Computed values

| Crystal | Space group | Case | lab value | Functional | Average volume per atom [A^3/atom] |
|---|---|---|---|---|---|
| SrCaGe$_{2}$Se$_{4}$ | P2/m | -2.4% biaxial strain in the (001) plane | - | PET-OMat-S (machine-learned potential) | 25 |
| Sn$_{2}$PbSi$_{5}$ | Cmm2 | - | - | PET-OMAD-S (machine-learned potential) | 25 |
| Ti$_{2}$GaN | R$\bar{3}$m | - | - | DFT (PBEsol) | 13 |
| WPdNi | Cmcm | - | - | r2SCAN meta-GGA | 13 |
| Pd$_{2}$Ag$_{3}$ | C2/m | - | - | DFT (PBEsol) | 16 |
| Ba$_{3}$PtO$_{4}$ | I4/mmm | - | - | AM05 | 18 |
| Rb$_{2}$KTlI$_{4}$ | P2/m | - | - | DFT-LDA | 42 |
| SnSe$_{2}$ | P6$_{3}$/mmc | - | SnSe2 (P-3m1): volume 25.64 Å³/atom (diffraction) | DFT-LDA | 24 |
| BP | P6$_{3}$/mmc | - | BP (F-43m): volume 11.68 Å³/atom (diffraction) | vdW-DF3-opt1 | 17 |
| MgZr$_{2}$Rh | P4mm | at 3 GPa | - | HSE06 hybrid DFT | 19 |
| purple plague (AuAl$_{2}$) | - | -1.5% biaxial strain in the (111) plane | unstrained AuAl2 (Fm-3m): volume 18.00 Å³/atom (diffraction) | r2SCAN meta-GGA | 18 |
| InGa$_{3}$P$_{3}$Bi | R3m | - | - | HSE06 hybrid DFT | 24 |
| Ga$_{3}$Al$_{2}$N$_{2}$P$_{3}$ | R3m | - | - | r2SCAN-L | 17 |
| Hf2SiO | P63/mmc | +1.5% biaxial strain in the (0001) plane | - | r2SCAN meta-GGA | 15 |
| MgSn4SeTe4 | I4mm | - | - | DFT-LDA | 29 |
| Sr$_{2}$Zn$_{3}$CdO$_{6}$ | C2 | - | - | r2SCAN meta-GGA | 13 |